According to LDA, hexagonal TiW3N4 [P-6m2] has a DOS within ~0.2 eV of EF of 0.391 states/eV per atom.
According to r2SCAN, D022 TaNi3 [I4/mmm] has an a of 3.599 angstrom, a c-axis length of 7.416 angstrom, a ρ_calc of 12.35 g/cm3 and a mean nearest-neighbor separation of 2.545 angstrom. As measured, it has a = 3.627, c = 7.455 Å (diffraction).
According to MACE-MPA-0 (machine-learned potential), rhombohedral BaAg4Sb2 [R-3m] has an atomic volume of 25 Å³ per atom.
At the BLYP level, hexagonal SrAg2Sn3 [P6/mmm] shows an atomic volume of 30 Å³ per atom.